Simulation summary

tetragonal Ge3Si [P-4m2, #115], uniaxial strain ε = +1.5% along [001]; PBEsol; Debye temperature (elastic) 396.6 K
L12 ScAl3 [Pm-3m], at 10 GPa; PBE+D2; lowest zone-centre optic mode frequency (negative when imaginary) 264.0 cm^-1
trigonal ZrNb2C3 [P-3m1, #164]; r²SCAN; ρ_ph(300 K) in the ab plane 28.96 micro-ohm cm; ρ_ph(300 K) along c 29.43 micro-ohm cm; total EPC strength λ 0.728; average distance an electron travels between collisions at 300 K 4.300 nm
D022 TiAl3 [I4/mmm], +0.75% biaxial strain in the (001) plane; LDA; mean atomic volume 15 Å³ per atom
tetragonal LaNi2P2 [I4/mmm, #139]; PBEsol; elastic stiffness c33 182.9 GPa; elastic stiffness c44 110.5 GPa; VRH Poisson's ratio 0.244; aggregate compressional wave velocity V_P 5.985 km s⁻¹; transverse sound velocity v_t of the polycrystalline aggregate 3.482 km s⁻¹; Debye temperature (elastic) 467.2 K; vs experimental value: Debye temperature 426 K (ThCr2Si2-type body-centred tetragonal, ceramic, calorimetric, low-temperature heat capacity)
tetragonal In2AlP2Sb [I-4m2, #119]; PBEsol+SOC; computed VBM–CBM gap 0.2 eV
tetragonal Cd2ZnTe3 [I-4m2, #119]; HSE06@PBE; computed minimum direct band gap 1.610 eV
vacancy-ordered double perovskite Cs2SnCl6 [Fm-3m, #225]; AM05 (remark: doubtful); m_h* (harmonic average over directions) 2.132 m_e
tetragonal PtCuAl2 [P4/mmm, #123]; PBEsol; lattice parameter along the a axis 4.076 Å; unit-cell parameter c 3.288 Å; calculated density 9.499 g/cm3; average nearest-neighbor distance 2.619 Å
hexagonal PdTe [P63/mmc, #194], lattice fixed to that of ScTe; SevenNet-0 (machine-learned potential); elastic stiffness c11 -10.36 GPa; elastic stiffness c12 103.8 GPa; elastic stiffness c13 45.49 GPa; elastic stiffness c33 68.93 GPa; elastic stiffness c44 -2.80 GPa
rock-salt BaS [Fm-3m], -1.5% biaxial strain in the (111) plane; PBE; E_strained − E_unstrained 3.484 meV atom⁻¹; avg. in-plane stress (+ = tension) -1.088 GPa
full-Heusler LiPd2Ge, uniaxial strain ε = -3% along [001]; PET-MAD-S 1.6 (machine-learned potential) (remark: without LO-TO splitting); maximum zone-center phonon frequency (no LO-TO splitting) 401 cm^-1
ZnO; r²SCAN; electron effective mass m* 0.19 m_e; vs experimental value: electron mass 0.26 m_e (average over directions if wurtzite)
Zn4SO3 [P-43m]; PBEsol; transverse sound velocity v_t of the polycrystalline aggregate 2.672 km s⁻¹; Debye temperature (elastic) 376.8 K
CaC2-type LaC2, P = 12 GPa; PET-OMat-S (machine-learned potential) (remark: without LO-TO splitting); maximum zone-center phonon frequency (no LO-TO splitting) 1680 cm^-1
cubic GaAl3As4 [P-43m, #215]; PBEsol; mean atomic volume 23 Å³ per atom
NiAs-type NiSb; r²SCAN; ΔH_f -0.3 eV/atom; vs experimental value: formation enthalpy -20 kcal/mol, or -0.434 eV/atom (298 K)
cubic LiAg2Ge [Fm-3m, #225]; AM05; density of states N(E) averaged over approximately E_F ± 0.2 eV 0.241 states/eV per atom; ⟨v_F⟩ 10.46 10⁵ m/s
trigonal CaGaSnH [P3m1, #156]; PBE; mean atomic volume 21 Å³ per atom; vs experimental value: volume 20.68 Å³/atom (diffraction)
fluorite-type LuH2 [Fm-3m], +0.75% biaxial strain in the (001) plane; vdW-DF-cx (remark: without LO-TO splitting); maximum zone-center phonon frequency (no LO-TO splitting) 1229 cm^-1; vs experimental value: unstrained LuH2 (Fm-3m): highest zone-centre phonon 1200 cm⁻¹ (powder, Raman spectroscopy)
ScInAl2N4 [P4mm], on the lattice of ScGaAl2N4; PBEsol; computed minimum direct band gap 0.556 eV
zinc blende CdS, P = 2 GPa; SCAN; mean atomic volume 24 Å³ per atom; vs experimental value: CdS (F-43m) at ambient pressure: volume 24.81 Å³/atom (diffraction)
hcp Ag; PBE; mean atomic volume 18 Å³ per atom; vs experimental value: volume 17.81 Å³/atom (diffraction)
rhombohedral AlAg [R-3m, #166], lattice fixed to that of AlCu; PBEsol; average nearest-neighbor distance 2.579 Å; average nearest-neighbor distance at the 12-coordinate Ag site 2.663 Å